DFT results

| Crystal | Symmetry | Case | Theory | Remark | Result | expt. |
|---|---|---|---|---|---|---|
| In5Al3As8 | P222 | neutral antisite Al on the In sublattice (site 3 of 4), supercell of 32 atoms | DFT-HSE06 | - | calculated maximum bandgap in the neighbourhood of the Fermi energy 1.274 eV; calculated ε(lowest unoccupied) − ε(highest occupied) 1.274 eV | - |
| CaRuO4 | I41/amd | - | RS-DDH | - | calculated maximum bandgap in the neighbourhood of the Fermi energy 2.503 eV; calculated ε(lowest unoccupied) − ε(highest occupied) 2.503 eV; largest local magnetic moment (spin contribution) 0.910 Bohr magnetons | - |
| Hf3ZrO8 | Amm2 | neutral O vacancy defect (site 5 of 6), supercell of 24 atoms | r²SCAN+rVV10 | - | calculated maximum bandgap in the neighbourhood of the Fermi energy 3.028 eV; calculated ε(lowest unoccupied) − ε(highest occupied) 1.583 eV | - |
| orthorhombic lanthanum disulfide | - | Se-on-S substitution (site 2 of 3), 1-in-32 replacement | DFT-HSE06 | - | calculated maximum bandgap in the neighbourhood of the Fermi energy 1.159 eV; calculated ε(lowest unoccupied) − ε(highest occupied) 1.159 eV | - |
| NiAs-type magnesium telluride | - | - | DFT-HSE06 | - | calculated maximum bandgap in the neighbourhood of the Fermi energy 1.505 eV; calculated ε(lowest unoccupied) − ε(highest occupied) 1.505 eV | MgTe (F-43m): band gap 3.5 eV (quoted in the Experimental column of Table 1) |
| RbMnI3 | P-1 | Te substituting for I (4-fold site), 1 in 18 | r²SCAN+rVV10 | - | calculated maximum bandgap in the neighbourhood of the Fermi energy 1.773 eV; calculated ε(lowest unoccupied) − ε(highest occupied) 0.837 eV | - |
| Y2I3 | C2/m | Zr substituting for Y (9-fold site), 1 in 12 | HSE06+D3(BJ) | - | calculated maximum bandgap in the neighbourhood of the Fermi energy 0.985 eV; calculated ε(lowest unoccupied) − ε(highest occupied) 0.985 eV; total spin moment per cell 1 Bohr magnetons; largest local magnetic moment (spin contribution) 0.846 Bohr magnetons | - |
| Sr2MgS3 | P-3m1 | neutral Mg vacancy defect, supercell of 24 atoms | DFT-HSE06 | - | calculated maximum bandgap in the neighbourhood of the Fermi energy 2.986 eV; calculated ε(lowest unoccupied) − ε(highest occupied) 0.000 eV; total spin moment per cell 2 Bohr magnetons; largest local magnetic moment (spin contribution) 0.268 Bohr magnetons | - |
| In3Al3P5Sb | Cm | neutral Al vacancy defect (next to 4 P), supercell of 36 atoms | DFT-PBEsol | - | calculated maximum bandgap in the neighbourhood of the Fermi energy 0.794 eV; calculated ε(lowest unoccupied) − ε(highest occupied) 0.000 eV | - |
| ScGa4AlN6 | P3m1 | - | DFT-PBEsol | - | calculated maximum bandgap in the neighbourhood of the Fermi energy 2.343 eV; calculated ε(lowest unoccupied) − ε(highest occupied) 2.343 eV | - |
| cadmium metastannate | R3c | - | DFT-PBEsol | - | calculated maximum bandgap in the neighbourhood of the Fermi energy 0.763 eV; calculated ε(lowest unoccupied) − ε(highest occupied) 0.763 eV | CdSnO3 (perovskite): band gap 3.0 eV |
| Ag6GeSO8 | I41/amd | Au substituting for Ag (5-fold site), 1 in 12 | DFT-r2SCAN | - | calculated maximum bandgap in the neighbourhood of the Fermi energy 0.479 eV; calculated ε(lowest unoccupied) − ε(highest occupied) 0.428 eV | - |
| MgCdZn4S6 | P3m1 | neutral S vacancy defect (site 4 of 6), supercell of 36 atoms | r²SCAN+D3(BJ)-ATM | - | calculated maximum bandgap in the neighbourhood of the Fermi energy 2.159 eV; calculated ε(lowest unoccupied) − ε(highest occupied) 2.159 eV | - |
| NaRhSe2 | R-3m | - | GW (G₀W₀@r²SCAN) | - | calculated maximum bandgap in the neighbourhood of the Fermi energy 1.331 eV; calculated ε(lowest unoccupied) − ε(highest occupied) 1.331 eV | - |
| Pb7SnSe8 | P-1 | neutral Pb vacancy defect (site 2 of 4), supercell of 32 atoms | GW (G₀W₀@r²SCAN) | - | calculated maximum bandgap in the neighbourhood of the Fermi energy 0.780 eV; calculated ε(lowest unoccupied) − ε(highest occupied) 0.780 eV | - |
| In3Ga2AlAs6 | Pmm2 | - | DFT-HSE06 | - | calculated maximum bandgap in the neighbourhood of the Fermi energy 0.946 eV; calculated ε(lowest unoccupied) − ε(highest occupied) 0.946 eV | - |
| GeSi11 | R3 | In-on-Ge substitution, 1-in-4 replacement | AM05 | - | calculated maximum bandgap in the neighbourhood of the Fermi energy 0.267 eV; calculated ε(lowest unoccupied) − ε(highest occupied) 0.000 eV | - |
| SnTeS4 | - | Bi-on-Sn substitution in a sheet, 1-in-12 replacement | DFT-PBEsol | - | calculated maximum bandgap in the neighbourhood of the Fermi energy 0.901 eV; calculated ε(lowest unoccupied) − ε(highest occupied) 0.000 eV | - |
| Cs2ThBr5I | I4mm | neutral I-on-Br antisite (5-fold site), 36-atom cell | DFT-HSE06 | - | calculated maximum bandgap in the neighbourhood of the Fermi energy 4.814 eV; calculated ε(lowest unoccupied) − ε(highest occupied) 4.814 eV | - |
| magnesium tantalate | P42/mnm | Cd-on-Ta substitution, 1-in-8 replacement | DFT-HSE06 | doubtful: the moment doesn't fit the electron count, so bands are partly filled on this k-mesh | calculated maximum bandgap in the neighbourhood of the Fermi energy 3.665 eV; calculated ε(lowest unoccupied) − ε(highest occupied) 0.000 eV; total spin moment per cell 2 Bohr magnetons; largest local magnetic moment (spin contribution) 0.304 Bohr magnetons | undoped MgTa2O6 (P42/mnm): band gap 4.28 eV (absorption edge in optical transmission) |
| Mg3Hg2ZnTe6 | P3m1 | As-on-Te substitution (next to 4 Hg), 1-in-18 replacement | PBE0 | doubtful: the k-mesh, or the interpolation on it, may be too coarse | calculated maximum bandgap in the neighbourhood of the Fermi energy 0.832 eV | - |
| potassium thiotellurite | P21/c | Sb-on-Te substitution, 1-in-4 replacement | GAM | - | calculated maximum bandgap in the neighbourhood of the Fermi energy 1.647 eV; calculated ε(lowest unoccupied) − ε(highest occupied) 0.381 eV | - |
| BaIn2Te4 | I422 | - | PBEsol+D3(BJ) | - | calculated maximum bandgap in the neighbourhood of the Fermi energy 0.959 eV; calculated ε(lowest unoccupied) − ε(highest occupied) 0.959 eV | - |
| Sr2ZnO3 | Immm | neutral Zn vacancy defect, supercell of 30 atoms | DFT-r2SCAN | - | calculated maximum bandgap in the neighbourhood of the Fermi energy 1.701 eV; calculated ε(lowest unoccupied) − ε(highest occupied) 0.240 eV | - |